formula	space group	system	functional	mean atomic volume [A^3/atom]	experimental value
Ag1 Cr1 Ti2	P4/mmm, No. 123	-	DFT (PBEsol)	15.0	-
MgCd3STe3	P3m1	-	DFT (PBEsol)	31.0	-
Bi2 Ca1 O6	P$\bar{3}$1m, No. 162	-	r2SCAN meta-GGA	14.8	-
nickel orthosilicate spinel	-	external pressure of 5 GPa	MACE-MPA-0 (machine-learned potential)	9.5	Ni2SiO4 (Fd-3m) at ambient pressure: volume = 9.30 Å³/atom (293 K, diffraction)
O6 Th1 Ti1 Zr1	Cm, No. 8	-0.8% strain applied along the [100] axis	DFT (PBEsol)	13.6	-
Sr9Te2SeC9	P-62m	-	SevenNet-l3i5 (machine-learned potential)	24.1	-
Ga1 Li1 Rh1 Zn1	Pm, No. 6	+2.25% strain applied along the [001] axis	MACE-MPA-0 (machine-learned potential)	14.3	-
B4 Ga1 N3 P2	R3m, No. 160	-	PET-MAD-S 1.6 (machine-learned potential)	9.3	-
Ni8 Pt1	I4/mmm, No. 139	magnetic ordering: ferromagnetic	r2SCAN meta-GGA	11.1	-
HfTaNbWC4	Cm	-	DFT (PBEsol)	11.0	-
Sb3 Se4	R$\bar{3}$m, No. 166	-	rev-vdW-DF2	27.1	-
C$_6$H$_5$FN$_2$	P$\bar{1}$, No. 2	-	HSE06+D3	10.4	-
Nb11 Ti1	Immm, No. 71	external pressure of 2 GPa	DFT (PBEsol)	17.2	-
Al3 Fe1 Sc4	P4/mmm, No. 123	under biaxial strain of +2.4% in the (001) plane	PET-OMat-S (machine-learned potential)	18.5	-
C4 Ge3 Si1	P$\bar{6}$m2, No. 187	-	rev-vdW-DF2	15.2	-
Pb2 Se6 Te1	C2/m, No. 12	-	rev-vdW-DF2	27.9	-